Q: What does HSE give for KLi₂VSe₄ (I4̄2m)?
A: The theoretical E_gap is 1.90 eV.

Q: What does HSE give for MgHg3ZnTe5 (R3m)?
A: The theoretical E_gap is 0.52 eV.

Q: What does HSE give for zinc-blende BeS (F-43m) (+1% biaxial strain in the (111) plane)?
A: The theoretical E_gap is 4.13 eV.
Measurements on unstrained BeS (F-43m) find a band gap of 5.5 eV.

Q: What does MN12-SX give for SrO2 (Pna21) (on the lattice of CaO2)?
A: The theoretical E_gap is 5.55 eV.

Task: estimate the HSE result for KSmSe2 (R-3m).
Answer: theoretical E_gap 0.00 eV

Task: estimate the HSE result for Pd₂AgAs (Fm3̄m).
Answer: theoretical E_gap 0.00 eV

Q: What does HISS give for HfZrPd2 (Pmmm)?
A: The theoretical E_gap is 0.00 eV.

Q: What does GGA-PBEsol give for HfRhPtSi (I4̄m2) (on the lattice of HfRhPtAl)?
A: The theoretical E_gap is 0.00 eV.

Q: What does vdW-DF3-opt1 give for Mg₂AsN₃ (Cmc2₁)?
A: The theoretical E_gap is 2.52 eV.

Task: estimate the HSE result for Zn₄SSe₃ (I4̄2m) (+1% uniaxial strain along [001]).
Answer: theoretical E_gap 2.59 eV

Task: estimate the r²SCAN+D3(BJ) result for RaSrS₂ (R3̄m).
Answer: theoretical E_gap 2.72 eV

Q: What does HSE give for CaPtSiGe₂ (I4mm) (+1.2% biaxial strain in the (110) plane)?
A: The theoretical E_gap is 0.00 eV.

Q: What does HSE give for MgNi₂Ga (P4/mmm) (on the lattice of MgPt2Ga)?
A: The theoretical E_gap is 0.00 eV.

Task: estimate the PBE0-1/3 result for YAl3N4 (R3m).
Answer: theoretical E_gap 5.08 eV

Q: What does DD-r²SCANH give for WSeCl₄ (P1̄) (on the lattice of WSCl4)?
A: The theoretical E_gap is 2.97 eV.

Task: estimate the GGA-PBEsol result for VRuCo₂ (P4/mmm).
Answer: theoretical E_gap 0.00 eV

Task: estimate the GGA-PBEsol result for RuPt₂Al₄ (R3̄m) (+2% uniaxial strain along [0001], other dimensions held).
Answer: theoretical E_gap 0.00 eV

Q: What does r²SCAN-L give for V₂ZrTiN₄ (Cmmm) (remark: not the ground state; doubtful)?
A: The theoretical E_gap is 0.00 eV.

Q: What does HISS give for PtPd₃ (I4/mmm)?
A: The theoretical E_gap is 0.00 eV.

Q: What does M06-SX give for Sc₂PbSnO₆ (R3̄)?
A: The theoretical E_gap is 4.85 eV.

Task: estimate the HISS result for MgNi (P4/mmm).
Answer: theoretical E_gap 0.00 eV

Task: estimate the revTPSS result for chalcopyrite AgInTe₂.
Answer: theoretical E_gap 0.29 eV
Experimentally, it has a band gap of 0.96 eV.

Q: What does GGA-PBEsol give for Fe3RuPt8 (C2/m) (remark: not the ground state)?
A: The theoretical E_gap is 0.00 eV.

Task: estimate the HSE result for GeSi2 (I41/amd).
Answer: theoretical E_gap 1.08 eV